According to r²SCAN, Sr3HfTi2O9 (space group P4/mmm) (-2.4% uniaxial strain along [001]) has a lattice constant a of 4.015 Å, a lattice constant c of 11.61 Å, a density of 6.045 g/cm³, a mean distance to the nearest neighbour of 2.113 Å, a shortest distance from O to its first shell of neighbours of 1.879 Å and a longest distance from O to its first shell of neighbours of 2.031 Å.

At the GGA-PBEsol level, high-temperature clinoenstatite (MgSiO3) (+1% uniaxial strain along [010]) shows a lattice constant a of 10.05 Å, a lattice constant b of 8.816 Å, a lattice constant c of 5.308 Å, a density of 3.066 g/cm³, a mean distance to the nearest neighbour of 1.704 Å and a shortest distance from Mg to its first shell of neighbours of 2.015 Å. As measured, unstrained MgSiO3 (enstatite, Pbca) has a density of 3190 kg/m³.

At the PBE+D3(BJ) level, 1T-TaSe2 (-1.5% biaxial strain in the (0001) plane) shows a lattice constant a of 3.387 Å, a lattice constant c of 6.181 Å, a density of 9.166 g/cm³, a mean distance to the nearest neighbour of 2.586 Å, a shortest distance from Ta to its first shell of neighbours of 2.586 Å and a longest distance from Ta to its first shell of neighbours of 2.586 Å. When unstrained TaSe2 (1T, P-3m1) is measured, the density is 8.569 g/cm³. When unstrained TaSe2 (P-3m1) is measured, a = 3.47, c = 6.256 Å (3 K, neutron powder diffraction).

According to GGA-PBEsol, ordered In0.5Ga0.25Al0.25N (space group I-4) has a lattice constant a of 4.732 Å, a lattice constant c of 9.280 Å, a density of 6.111 g/cm³, a mean distance to the nearest neighbour of 1.971 Å, a shortest distance from N to its first shell of neighbours of 1.899 Å and a longest distance from N to its first shell of neighbours of 2.157 Å.

At the GGA-PBEsol level, NiCo7Si8 (space group R3) (-0.75% biaxial strain in the (0001) plane) shows a lattice constant a of 6.161 Å, a lattice constant c of 15.34 Å, a density of 6.875 g/cm³, a mean distance to the nearest neighbour of 2.294 Å, a shortest distance from Co to its first shell of neighbours of 2.283 Å and a longest distance from Co to its first shell of neighbours of 2.716 Å.

At the GGA-PBEsol level, Cu2FCl (space group P4/mmm) (at 4 GPa) shows a lattice constant a of 3.392 Å, a lattice constant c of 4.449 Å, a density of 5.889 g/cm³, a mean distance to the nearest neighbour of 2.224 Å, a shortest distance from F to its first shell of neighbours of 2.224 Å and a longest distance from F to its first shell of neighbours of 2.399 Å.

At the GGA-PBE level, Zr2HF (space group P-4m2) (at 6 GPa) shows a lattice constant a of 3.199 Å, a density of 6.032 g/cm³ and a mean distance to the nearest neighbour of 2.042 Å.

According to GGA-PBEsol, WHfO5 (space group Pm) (-1% biaxial strain in the (010) plane) has a lattice constant a of 3.840 Å, a lattice constant b of 3.797 Å, a lattice constant c of 6.479 Å, a density of 7.864 g/cm³, a mean distance to the nearest neighbour of 1.891 Å and a shortest distance from W to its first shell of neighbours of 1.785 Å.